First-principles data

We ran r2SCAN+rVV10 on AgTe₃ (space group Im3̄m) and found that its volume is 28 Å³ per atom. In the lab, AgTe3 (R3m) shows a volume of 28.44 Å³/atom (diffraction).
We ran DFT (r2SCAN) on Mn2CoH7 (space group R-3m) and found that its volume is 8 Å³ per atom.
We ran DFT (PBEsol) on CoPd₂Hg (space group I4/mmm) and found that its volume is 15 Å³ per atom.
When H₄POCl (space group Cm) is calculated with r2SCAN+D4, the volume is 13 Å³ per atom.
We ran r2SCAN+rVV10 on I2O5 (space group Fdd2) and found that its volume is 16 Å³ per atom.
We ran r2SCAN+rVV10 on Ga₃SbTe₃ (space group Cm) and found that its volume is 30 Å³ per atom.
We ran r2SCAN+U on CuMn2F6 (space group P21/c) and found that its volume is 11 Å³ per atom.
When Cs5Co2O7 (space group P21) is calculated with r2SCAN+U, the volume is 24 Å³ per atom.
We ran r2SCAN+U on NaFe2O3 (space group Pc) and found that its volume is 11 Å³ per atom. As measured, NaFe2O3 (P-3m1) has a volume of 10.42 Å³/atom (diffraction).
We ran DFT (r2SCAN) on LiRuRhSb (space group P4/nmm) and found that its volume is 14 Å³ per atom.
When cubic MgO₂ is calculated with DFT (r2SCAN), the volume is 9 Å³ per atom.
When Sr₄MnO₅ (space group P3m1) is calculated with r2SCAN+U, the volume is 17 Å³ per atom.
We ran DFT (PBE) on Li₉Al₄ (space group C2/m) and found that its volume is 17 Å³ per atom. Experimentally, it has a volume of 17.16 Å³/atom (298 K, diffraction).
When NH₅VSe₂O₇ (space group P2₁/m) is calculated with DFT (r2SCAN), the volume is 10 Å³ per atom. When NH5VSe2O7 (P21/m) is measured, the volume is 10.30 Å³/atom (diffraction).
When SrMgO2 (space group P63/mmc) is calculated with DFT (PBE), the volume is 13 Å³ per atom.
We ran r2SCAN+U on Rb2KMnO4 (space group Imm2) and found that its volume is 20 Å³ per atom.
When ZrCu₂Cd (space group Fm3̄m) is calculated with DFT (r2SCAN), the volume is 16 Å³ per atom.
We ran DFT (r2SCAN) on TlReO₄ (space group I4₁/amd) and found that its volume is 19 Å³ per atom. In the lab, TlReO4 (P21/c) shows a volume of 18.22 Å³/atom (diffraction).
When NaIn₂ (space group P6₃/mmc) is calculated with DFT (r2SCAN), the volume is 26 Å³ per atom.
When TlWF₆ (space group R3̄m) is calculated with hybrid DFT (HSE06), the volume is 18 Å³ per atom.
We ran r2SCAN+rVV10 on Rb₃TiS₃Br (space group P2₁) (no spin) and found that its volume is 31 Å³ per atom.
We ran r2SCAN+rVV10 on RbMgBr3 (space group P63/mmc) and found that its volume is 30 Å³ per atom.
When MgCdS2 (space group Pmc21) is calculated with r2SCANh, the volume is 24 Å³ per atom.
We ran DFT (r2SCAN) on K₂CaNiF₆ (space group Fm3̄m) and found that its volume is 15 Å³ per atom.
We ran r2SCAN+rVV10 on RhTeI (space group P3m1) and found that its volume is 28 Å³ per atom.
When TlAu₃S₂ (space group R3̄m) is calculated with r2SCAN+rVV10, the volume is 27 Å³ per atom.
We ran DFT (r2SCAN) on UPSe (space group P4/nmm) and found that its volume is 22 Å³ per atom. Measurements on it find a volume of 21.30 Å³/atom (diffraction).
We ran DFT (r2SCAN) on CuV₂O₄ (space group C2/m) and found that its volume is 11 Å³ per atom.
When CaMnSi (space group Pnma) is calculated with DFT (r2SCAN), the volume is 20 Å³ per atom. When CaMnSi (P4/nmm) is measured, the volume is 20.81 Å³/atom (diffraction).
We ran DFT (r2SCAN) on Sr3YV2O8 (space group P4mm) and found that its volume is 13 Å³ per atom.
When alpha-PbF₂ (space group Pnma) is calculated with DFT (r2SCAN), the volume is 16 Å³ per atom. Experimentally, PbF2 (Pnma) has a volume of 15.91 Å³/atom (diffraction).
We ran r2SCAN+U on PbFe2O4 (space group Ama2) and found that its volume is 16 Å³ per atom.